1. K2CdF2Cl2 [P4/mmm]: DFT-LDA lowest Γ-point phonon frequency excluding acoustic modes (imaginary reported as negative) 32.64 cm⁻¹
2. ZrTaNb4N6 [C2/m], -1% biaxial strain in the (100) plane: r²SCAN longest center-to-vertex distance in the Zr coordination polyhedron 2.253 Å, strain along the (100) plane normal 1.041 %
3. Mg3S2Te [P3m1]: DFT-LDA harmonic mean of the directional hole effective masses 0.423 m0, Hill shear modulus 15.73 GPa, Young's modulus E in the Hill approximation 42.81 GPa, C11 78.94 GPa, C12 39.56 GPa
4. Ba2ZrTaO6 [P4/mmm]: MACE-MPA-0 (machine-learned potential) C44 64.86 GPa, ν (Hill average) 0.283, polycrystalline longitudinal sound velocity 5.944 km s⁻¹, speed of sound (shear waves, polycrystal) 3.270 km s⁻¹, ΘD (elastic) 442.2 K
5. GeSi4C5 [P3m1], lattice parameters set to SnSi4C5 values: GFN1-xTB (tight binding) theoretical min. direct gap 3.030 eV
6. hexagonal ZnSe: GGA-PBE atomic volume 24 Å³ per atom [experiment: volume = 22.39 Å³/atom (diffraction)]
7. beta-InSe [P63/mmc], -3% biaxial strain in the (0001) plane: PBE+D3 (remark: without LO-TO splitting) highest-frequency Γ mode without LO–TO splitting 233 cm⁻¹ [experiment: unstrained InSe (P63/mmc): highest zone-centre phonon = 227 cm⁻¹ (micro-Raman at room temperature)]
8. MgZnSn2O6 [Cm]: PW91 (remark: doubtful) harmonic mean of the directional hole effective masses 6.748 m0
9. Na2ZnCr2O6 [Fdd2]: r²SCAN largest on-site spin moment 1.920 Bohr magnetons
10. HgZnSn2O6 [R3]: SevenNet-0 (machine-learned potential) C44 5.79 GPa, ν (Hill average) 0.430
11. Ga2AlN3 [P3m1]: DFT-LDA me* 0.25 m0
12. Ge2C3 [R-3m]: r²SCAN density 5.529 g cm⁻³, average nearest-neighbour interatomic distance 1.769 Å, a 3.129 Å, cell length c 38.52 Å, average distance from the C site to its 4 nearest neighbors 1.860 Å
13. MgCuSe2 [P3m1]: AM05 N(EF) 0.570 states/eV per atom, Fermi-surface average of vF 3.381 10⁵ m/s
14. CdZnS2 [R3m]: GGA-PBE theoretical min. direct gap 1.276 eV
15. Li2ThN2 [P-3]: r²SCAN a 6.408 Å, cell length c 5.500 Å, density 6.978 g cm⁻³, average nearest-neighbour interatomic distance 2.107 Å, shortest N–neighbor distance in the first coordination shell 2.019 Å, longest center-to-vertex distance in the N coordination polyhedron 2.102 Å [experiment: a = 6.388 Å, density = 6.98 g/cm³ (X-ray density)]
16. Ti2NTe [Pmm2], on the lattice of Hf2NTe: DFT-LDA (remark: doubtful) Fermi-surface average of vF 1.917 10⁵ m/s
17. Mg [Fm-3m]: GGA-PBEsol bulk modulus B0 37 GPa [experiment: Mg (P63/mmc): bulk modulus = 34 GPa (polycrystal, 293 K)]
18. B2 CoAl [Pm-3m]: CHGNet 0.3.0 (machine-learned potential) bulk modulus B0 170 GPa [experiment: bulk modulus = 162 GPa]
19. LiMnO2 [P-1], -4.5% biaxial strain in the (001) plane, other dimensions held: HSE theoretical energy band gap 3.7 eV
20. SnSiO4 [Pmma], at a pressure of 1.5 GPa: GGA-PBE me* 0.51 m0
21. SnReS2Se2 [P3m1], +1% biaxial strain in the (0001) plane: PBE+D3(BJ) atomic volume 21 Å³ per atom
22. AgBSi [P63/mmc], at a pressure of 5 GPa: DFT-LDA density of electronic states g(E) within roughly 0.2 eV on either side of the Fermi level 0.147 states/eV per atom
23. cubic perovskite SrSnO3, at a pressure of 2.5 GPa: PET-MAD-S 1.6 (machine-learned potential) atomic volume 13 Å³ per atom [experiment: SrSnO3 (Pnma) at ambient pressure: volume = 13.13 Å³/atom (diffraction)]
24. NiIn2 [Fm-3m]: PET-OMat-S (machine-learned potential) (remark: without LO-TO splitting) highest-frequency Γ mode without LO–TO splitting 166 cm⁻¹